With r2SCAN+rVV10, we obtain for CdSbTe<sub>3</sub>Tl [R3m] a volume of 34 Å³/atom.

With r2SCAN meta-GGA, we obtain for RbLi6Se3 [P-3m1] a volume of 24 Å³/atom.

With r2SCAN+rVV10, we obtain for ClEuF<sub>6</sub>P [P6<sub>3</sub>/mmc] a volume of 15 Å³/atom.

Calculations on ordered Ge<sub>0.5</sub>Si<sub>0.5</sub>P [R3m] with r2SCAN meta-GGA yield a volume of 22 Å³/atom.

Calculations on Br<sub>2</sub>Cl<sub>2</sub>TiV [P2/c] with r2SCAN+U+rVV10 yield a volume of 24 Å³/atom.

Calculations on LiO<sub>3</sub>Os [R-3] with r2SCAN meta-GGA yield a volume of 11 Å³/atom.

With r2SCAN+rVV10, we obtain for F<sub>3</sub>OOs [P4<sub>2</sub>/mnm] a volume of 13 Å³/atom.

With HSE06 hybrid DFT, we obtain for F<sub>8</sub>Sc<sub>2</sub>Sr [C2/m] a volume of 12 Å³/atom.

Calculations on P [R-3m] with optB86b-vdW yield a volume of 16 Å³/atom. Measurements on P (Cmce) find a volume of 19.03 Å³/atom (293 K, diffraction).

With r2SCAN+D3, we obtain for LiCl·6H<sub>2</sub>O [P-4] a volume of 8 Å³/atom.

With vdW-DF-cx, we obtain for HgPdSe<sub>2</sub> [C2/m] a volume of 23 Å³/atom.

With r2SCAN+D4, we obtain for NO<sub>2</sub> [P2<sub>1</sub>/m] a volume of 13 Å³/atom. Experiment gives NO2 (P21/c) a volume of 13.54 Å³/atom (228 K, diffraction).

Calculations on GdSc₂Ge₂ [I4/mmm, no. 139] with r2SCAN meta-GGA yield a volume of 22 Å³/atom.

With r2SCAN meta-GGA, we obtain for CaCdCl<sub>2</sub>F<sub>2</sub> [P4mm] a volume of 17 Å³/atom.

Calculations on Cr<sub>4</sub>F<sub>12</sub>In<sub>3</sub> [R-3m] with r2SCAN+U yield a volume of 15 Å³/atom.

Calculations on F<sub>6</sub>MnV [P-1] with r2SCAN+U yield a volume of 13 Å³/atom.

With r2SCAN meta-GGA, we obtain for Li5CuO2S [P4/mmm] a volume of 12 Å³/atom.

Calculations on BC<sub>3</sub>IrW<sub>4</sub> [P6<sub>3</sub>mc] with r2SCAN meta-GGA yield a volume of 11 Å³/atom.

Calculations on Nb<sub>7</sub>Sn<sub>4</sub>Ti<sub>5</sub> [P2] with DFT (PBE) yield a volume of 18 Å³/atom.

With r2SCAN meta-GGA, we obtain for B<sub>4</sub>H<sub>2</sub>Li<sub>2</sub>Ta [P6/mmm] a volume of 8 Å³/atom.

Calculations on Ti3O [I4/mmm] with r2SCAN meta-GGA yield a volume of 14 Å³/atom. As measured, Ti3O (P-31c) has a volume of 13.72 Å³/atom (diffraction).

With HSE06 hybrid DFT, we obtain for KLiF2 [I41/amd] a volume of 15 Å³/atom.

With DFT (PBE), we obtain for CuP<sub>2</sub>Se<sub>6</sub>Tm [P31c] a volume of 29 Å³/atom.

With r2SCAN meta-GGA, we obtain for BiRhTb [F-43m] a volume of 24 Å³/atom.